First-principles data

rhombohedral Pb3SnTe4 (R-3m, No. 166)
functional: DFT (PBEsol)
remark: doubtful
hole effective mass (harmonic mean over directions): 0.083 m0

SrCaAu2 (Fm-3m)
functional: HSE06 hybrid DFT
density of states within about 0.2 eV of the Fermi energy: 0.649 states/eV per atom
average band velocity magnitude at E_F: 6.960 10⁵ m/s
G_H: 16.03 GPa
polycrystalline Young's modulus (Hill): 42.63 GPa
c11: 66.70 GPa
c12: 29.14 GPa

monoclinic C2H3HgClN (P2_1/m, No. 11)
functional: PET-OMAD-S (machine-learned potential)
remark: doubtful: it includes the strain energy of another functional's geometry
formation energy: 0.05 eV atom⁻¹

TaW2MoSi8 (Cmmm)
functional: r2SCAN meta-GGA
formation energy: -0.36 eV atom⁻¹

Ba2CaTaO6 (C2/m)
functional: r2SCAN meta-GGA
V/N: 15.4 A^3/atom

hexagonal AsCsZn (P-6m2, No. 187)
functional: rMGGAC
computed direct band gap: 1.444 eV

triclinic Al7Ru (P-1, No. 2)
functional: r2SCAN meta-GGA
ρ: 4.005 g/cm^3
avg. NN distance r_NN: 2.684 Å
lattice constant a: 4.755 Å
b-axis length: 4.887 Å
c-axis length: 5.493 Å
average distance from the Ru site to its 12 nearest neighbors: 2.742 Å

rhombohedral Bi2Ru3Ti2 (R3m, No. 160)
functional: DFT (PBEsol)
remark: doubtful: the gap is so narrow that the bands may be inverted
CBM effective mass: 0.72 m0

cubic SrF2 (Fm-3m), +3% shear strain between [001] and [110]
functional: PET-MAD-S 1.6 (machine-learned potential)
mean phonon thermal conductivity κ_ph at a temperature of 300 K: 8.218 W/m·K
Tr(κ_L)/3 at 300 K with zero isotopic mass variance: 8.229 W/m·K
expt.: SrF2 (Fm-3m): thermal conductivity 8 W/(m K) (undoped)

Nb2FeZn3 (R-3m)
functional: DFT (PBEsol)
c33: 278.5 GPa
c44: 99.02 GPa
Γ-point frequency of the computational cell's topmost phonon branch: 373.3 cm^-1
largest local magnetic moment (spin contribution): 1.673 μ_B
Voigt-Reuss-Hill Poisson ratio ν_VRH: 0.271
polycrystalline longitudinal elastic wave velocity v_l: 5.702 km s⁻¹

rutile VO2 (P42/mnm), +0.75% biaxial strain in the (110) plane
functional: r2SCAN meta-GGA
net magnetization: 0.33 μB/atom

Al5C3N (P63mc), -0.5% uniaxial strain along [11-20]
functional: DFT (PBEsol)
computed VBM–CBM gap: 0.69 eV
expt.: unstrained Al5C3N (alloy, P63/mmc): band gap 2.2 eV

orthorhombic CsFr3H4Pt2 (Amm2, No. 38), (100) biaxial strain, ε = +1.5%
functional: r2SCAN-L
V/N: 28.1 A^3/atom

δ′-NNb, +1.6% [0001] uniaxial strain, lateral dimensions fixed
functional: DFT (PBEsol)
remark: without LO-TO splitting
ω_max(Γ): 639 cm^-1

SrCa3Ag (Pm-3m)
functional: r2SCAN+rVV10
V/N: 41.0 A^3/atom

monoclinic MgO8P2Sn (C2/m, No. 12)
functional: HSE06+BSE
lowest direct exciton binding energy: 0.683 eV
589 nm refractive index with excitonic contributions included: 1.770